DFT results

Q: What does MACE-MPA-0 (machine-learned potential) give for intermetallic TaW3 (space group Pm-3m, cubic)?
A: The volume is 17 Å³/atom.

Task: estimate the GGA-PBEsol result for TaVSi (tantalum vanadium silicide) (space group P3m1, trigonal).
Answer: volume 15 Å³/atom

Task: estimate the DFT-LDA result for CuRhO2 (copper rhodium oxide) (space group C2/m, monoclinic).
Answer: volume 11 Å³/atom
Experimentally, CuRhO2 (R-3m) has a volume of 11.71 Å³/atom (diffraction).

Q: What does optB86b-vdW give for CsCl-type MgPd?
A: The volume is 16 Å³/atom.
In experiments on MgPd (Pm-3m), the volume is 15.19 Å³/atom (diffraction).